Compound & Symmetry & System & Functional & Remark & Result & lab value \\
\hline
O4SiSn & Cmmm & - & MACE-MPA-0 (machine-learned potential) & without LO-TO splitting & ω_max(Γ) 816 cm^-1 & - \\
BiCdSbSn & Pmm2 & -1% biaxial strain in the (100) plane & rev-vdW-DF2 & - & D(E) averaged from about 0.2 eV below to about 0.2 eV above EF 0.464 states/eV per atom; average Fermi velocity 6.895 10⁵ m/s; ⟨σ∥⟩ (tension positive) -0.429 GPa & - \\
VW & Pm-3m & - & r²SCAN & - & D(E) averaged from about 0.4 eV below to about 0.4 eV above EF 0.747 states/eV per atom & - \\
Cu4OS & P-43m & -1% uniaxial strain along [111] & HSE06 & - & calculated VBM–CBM gap 2.40 eV & - \\
AlLaO3 & I4/mcm & -3% uniaxial strain along [001] & PBE & - & V/N 11.0 A^3/atom & unstrained AlLaO3 (Pm-3m): volume 11.08 Å³/atom (diffraction) \\
GaInSb2 & P3m1 & +2% biaxial strain in the (0001) plane & WC & - & lowest zone-centre optic mode frequency (negative when imaginary) 33.18 cm^-1 & - \\
MnNb2O6 & P4_2/mnm & - & CHGNet 0.3.0 (machine-learned potential) & - & V/N 12.3 A^3/atom & MnNb2O6 (Pbcn): volume 11.73 Å³/atom (diffraction) \\
MgMn4O8 & R-3m & spins alternating (11-20) planes & PBE & doubtful & D(E) averaged from about 0.4 eV below to about 0.4 eV above EF 0.391 states/eV per atom; DOS spin polarization near EF 41.35 % & - \\
BaO6SrTi2 & Imm2 & -0.75% biaxial strain in the (001) plane & rigid-ion Morse (force field) & doubtful & energy difference ΔE with respect to the unstrained lattice 1.554 meV/atom; ⟨σ∥⟩ (tension positive) -2.697 GPa & - \\
As3Cl3Cs4 & Cm & +2% biaxial strain in the (001) plane & PBEsol & - & V/N 41.5 A^3/atom & - \\
Ba2HfO6Ti & P4/mmm & at 1.5 GPa & PBEsol & without LO-TO splitting & ω_max(Γ) 722 cm^-1 & - \\
GeHfRh & P-62m & +2% uniaxial strain along [0001] & LDA & - & V/N 15.8 A^3/atom & - \\
C5GeSi4 & P3m1 & +0.5% biaxial strain in the (0001) plane & TPSS & - & calculated smallest valence-to-conduction band gap at the same k-point 2.699 eV & - \\
Ge2SiN4 & Imma & -3% biaxial strain in the (001) plane & HSE06@PBE & - & calculated smallest valence-to-conduction band gap at the same k-point 3.592 eV & - \\
AuKNa2O2 & Imm2 & - & MACE-MPA-0 (machine-learned potential) & - & heat of formation -0.89 eV per atom & - \\
Al2O6PbZr & I-42m & - & r²SCAN & - & mass density 7.196 g/cm^3; nearest-neighbor distance averaged over all atoms 1.995 Å; lattice parameter a 5.229 Å; c lattice constant 7.567 Å; mean distance d_avg of the 4 nearest atoms from the Zr site 2.131 Å & - \\
Pb4S5Sn & Immm & - & PET-OMAD-S (machine-learned potential) & - & shear modulus (VRH average) 25.30 GPa; Young's modulus E in the Hill approximation 65.51 GPa; Poisson's ratio (Voigt–Reuss–Hill average) 0.295; longitudinal acoustic velocity (polycrystalline average) 3.457 km/s; shear sound speed (polycrystalline) 1.865 km/s; θD from elastic constants 211.2 K & - \\
GeSi7 & Amm2 & - & PBEsol & doubtful & average electron effective mass 0.31 m_0 & - \\
fcc Ir & - & - & revTPSS & - & D(E) averaged from about 0.2 eV below to about 0.2 eV above EF 0.888 states/eV per atom; average Fermi velocity 8.047 10⁵ m/s & - \\
InHF2 & P4/mmm & - & PBEsol & - & lowest zone-centre optic mode frequency (negative when imaginary) 29.87 cm^-1; relative permittivity εr (electronic contribution, averaged over directions) 2.801 & - \\
NaAsF6 & Fm-3m & - & rev-vdW-DF2 & - & V/N 16.8 A^3/atom & - \\
Ga2In2SSe3 & P3m1 & -1% biaxial strain in the (0001) plane & HSE06@PBE & - & calculated smallest valence-to-conduction band gap at the same k-point 1.334 eV & - \\
alpha-N4Si3 & P31c & +1.8% shear strain between [0001] and [1-100] & PBE0@PBE & - & calculated VBM–CBM gap 6.77 eV & unstrained N4Si3 (P31c): optical gap 5.6 eV (powder, diffuse reflectance edge) \\
F7KMn2Na & Imma & - & PBE+U & - & lattice parameter a 7.544 Å; lattice parameter b 10.67 Å; c lattice constant 8.215 Å & - \\
Si2V & I4/mmm & - & PBE & doubtful: differences from other cells or methods may come from unequal k-meshes, smearings or other settings & lowest zone-centre optic mode frequency (negative when imaginary) 292.7 cm^-1 & - \\
RuIr & Pm-3m & - & PBE & - & D(E) averaged from about 0.2 eV below to about 0.2 eV above EF 1.774 states/eV per atom; average Fermi velocity 3.480 10⁵ m/s; DOS spin polarization near EF 4.95 %; maximum atom-resolved spin moment 0.578 μB & - \\
CoIrMnNi5 & Pmmm & - & PBEsol & - & DOS spin polarization near EF -21.77 %; maximum atom-resolved spin moment 3.203 μB & - \\
Al4As3P & Cm & - & PBE+D3(BJ) & - & heat of formation -0.45 eV per atom & - \\
In2BSbAs2 & Imm2 & -2.25% biaxial strain in the (001) plane, other dimensions held & LDA & - & energy difference ΔE with respect to the unstrained lattice 12.37 meV/atom; ⟨σ∥⟩ (tension positive) -3.868 GPa & - \\
AuInO2 & P63/mmc & - & PBE & - & V/N 15.6 A^3/atom & - \\
Hg2SSe & P3m1 & - & PBEsol & - & heat of formation -0.18 eV per atom & - \\
HfPtSSe3 & Pm & - & rev-vdW-DF2 & - & calculated smallest valence-to-conduction band gap at the same k-point 0.660 eV & - \\